Hg2PtO4 in #55, non-spin-polarized
functional: r²SCAN+D4
cell volume per atom: 12.9 Å^3/atom

LuMg3N3 in #148
functional: r²SCAN
heat of formation: -1.06 eV per atom

FeO2 in #29
functional: r²SCAN+U
heat of formation: -1.08 eV per atom

HoOs2B2 in #70
functional: PBE
modulus of rigidity (G): 53 GPa
Young's modulus: 146 GPa

cubic double perovskite Sr2MnMoO6 in #225
functional: HSE06
calculated direct band gap: 1.94 eV
ρ_calc: 5.46 g cm⁻³
observed: density = 5.516 g/cm³ ((NH4)3FeF6 type, X-ray density)

Li2WO4 in #5
functional: r²SCAN
cell volume per atom: 13.6 Å^3/atom
observed: Li2WO4 (C2/c): volume = 10.36 Å³/atom (diffraction)

PbCl3 in R-3
functional: PBE
ρ_calc: 4.15 g cm⁻³
energy relative to competing phases: 57 meV per atom
cohesive energy: 2.65 eV per atom

Ce3Co7P5 in #119
functional: PBE
heat of formation: -0.92 eV per atom

FeAl2BO6 in #31
functional: r²SCAN+U
cell volume per atom: 8.8 Å^3/atom

Cs3W2Cl9 in #160
functional: PBE
cell volume per atom: 31.6 Å^3/atom
observed: Cs3W2Cl9 (P63/mmc): volume = 28.83 Å³/atom (diffraction)

In2Ti3TeO12 in #3
functional: r²SCAN
calculated direct band gap: 2.95 eV

Ba2ThN2 in #164
functional: vdW-DF-cx
ρ_calc: 7.00 g cm⁻³
energy relative to competing phases: 31 meV per atom
DOS at the Fermi level: 0.65 per eV per atom

CsAg2PO4 in #121
functional: HSE06
net magnetic moment μ: 0.00 μ_B/atom

SbSeI in Pnma
functional: r²SCAN with spin-orbit coupling
bandgap computed using r2SCAN with SOC: 0.87 eV
observed: optical gap = 1.63 eV (optical absorption)

MnSb2F12 in #2
functional: r²SCAN+rVV10
largest local moment: 4.24 μB
saturation magnetization: 0.00 T
energy change from FM to the most stable non-FM ordering: -3 meV per magnetic atom

Lu2Co7 in #166
functional: r²SCAN
net magnetic moment μ: 1.17 μ_B/atom